{"formula": "HoCuSnCl6", "sg": "R-3, rhombohedral", "xc": "hybrid DFT (HSE06)", "remark": "4f levels left out", "calculated minimum vertical gap between the valence and conduction bands [eV]": 4.33}
{"formula": "IrSbAs", "sg": "P21/c, monoclinic", "xc": "hybrid DFT (HSE06)", "calculated minimum vertical gap between the valence and conduction bands [eV]": 1.01}
{"formula": "MgCdSi2As4", "sg": "Pc, monoclinic", "xc": "r²SCAN+rVV10", "calculated minimum vertical gap between the valence and conduction bands [eV]": 1.66}
{"formula": "AlSb", "xc": "hybrid DFT (HSE06)", "calculated minimum vertical gap between the valence and conduction bands [eV]": 2.31, "observed": "smallest direct gap 2.3 eV (zincblende, 295 K, critical point E0, electroreflectance)"}
{"formula": "KSnN", "sg": "P63mc, hexagonal", "xc": "hybrid DFT (HSE06)", "calculated minimum vertical gap between the valence and conduction bands [eV]": 2.15}
{"formula": "TiMoRu2As2", "sg": "P-4m2, tetragonal", "xc": "hybrid DFT (HSE06)", "calculated minimum vertical gap between the valence and conduction bands [eV]": 1.55}
{"formula": "Cs2ZrI2Cl4", "sg": "I4/mmm, tetragonal", "xc": "hybrid DFT (HSE06)", "calculated minimum vertical gap between the valence and conduction bands [eV]": 3.50}
{"formula": "Bi4O7", "sg": "P21, monoclinic", "xc": "hybrid DFT (HSE06)", "calculated minimum vertical gap between the valence and conduction bands [eV]": 1.99, "calculated band gap with SOC [eV]": 1.71, "observed": "Bi4O7 (P-1): band gap 1.89 eV (optical gap quoted from earlier work)"}
{"formula": "Ga12P10Se2S", "sg": "Cm, monoclinic", "xc": "hybrid DFT (HSE06)", "calculated minimum vertical gap between the valence and conduction bands [eV]": 2.02, "D_calc [g/cm^3]": 4.19, "ΔE vs. competing phases [meV/atom]": 9}
{"formula": "Li7TaO6", "sg": "R3, rhombohedral", "xc": "hybrid DFT (HSE06)", "calculated minimum vertical gap between the valence and conduction bands [eV]": 6.36}
{"formula": "BiAlO3", "sg": "P4mm", "xc": "hybrid DFT (HSE06)", "calculated minimum vertical gap between the valence and conduction bands [eV]": 3.54}
{"formula": "RbTe", "sg": "P-62m", "xc": "hybrid DFT (HSE06)", "calculated minimum vertical gap between the valence and conduction bands [eV]": 1.74}
{"formula": "CaY2Te4", "sg": "Fd-3m, cubic", "xc": "hybrid DFT (HSE06)", "calculated minimum vertical gap between the valence and conduction bands [eV]": 2.32}
{"formula": "PbBi2Se4", "sg": "R-3m, rhombohedral", "xc": "hybrid DFT (HSE06)", "calculated minimum vertical gap between the valence and conduction bands [eV]": 0.90, "calculated band gap with SOC [eV]": 0.21, "observed": "band gap 0.32 eV"}
{"formula": "Cu3NbSe3S", "sg": "R3m, rhombohedral", "xc": "hybrid DFT (HSE06)", "calculated minimum vertical gap between the valence and conduction bands [eV]": 2.80}
{"formula": "LaH2Se2Cl", "sg": "P21/m, monoclinic", "xc": "hybrid DFT (HSE06)", "calculated minimum vertical gap between the valence and conduction bands [eV]": 3.06}
{"formula": "LiBeP", "sg": "P4/nmm, tetragonal", "xc": "hybrid DFT (HSE06)", "calculated minimum vertical gap between the valence and conduction bands [eV]": 2.23, "D_calc [g/cm^3]": 2.02, "observed": "density 1.98 g/cm³ (anti-PbFCl type)"}
{"formula": "ζ-V2O5", "xc": "hybrid DFT (HSE06)", "calculated minimum vertical gap between the valence and conduction bands [eV]": 3.25, "observed": "V2O5 (Pmmn): smallest direct gap 2.3 eV (powder, diffuse reflectance)"}
{"formula": "CsTaB6O12", "sg": "R-3c, rhombohedral", "xc": "hybrid DFT (HSE06)", "calculated minimum vertical gap between the valence and conduction bands [eV]": 6.53}
{"formula": "CsSnBr3", "sg": "Cmc21", "xc": "hybrid DFT (HSE06)", "calculated minimum vertical gap between the valence and conduction bands [eV]": 4.06}
{"formula": "Cu3NbTeSe3", "sg": "R3m, rhombohedral", "xc": "hybrid DFT (HSE06)", "calculated minimum vertical gap between the valence and conduction bands [eV]": 2.50}
{"formula": "Ra2BaI3F3", "sg": "Pmmn, orthorhombic", "xc": "hybrid DFT (HSE06)", "calculated minimum vertical gap between the valence and conduction bands [eV]": 5.19}
{"formula": "CsSb(BO3)2", "sg": "R-3", "xc": "hybrid DFT (HSE06)", "calculated minimum vertical gap between the valence and conduction bands [eV]": 5.96, "D_calc [g/cm^3]": 4.25}
{"formula": "KCd4SbP2", "sg": "R-3m", "xc": "hybrid DFT (HSE06)", "calculated minimum vertical gap between the valence and conduction bands [eV]": 0.40}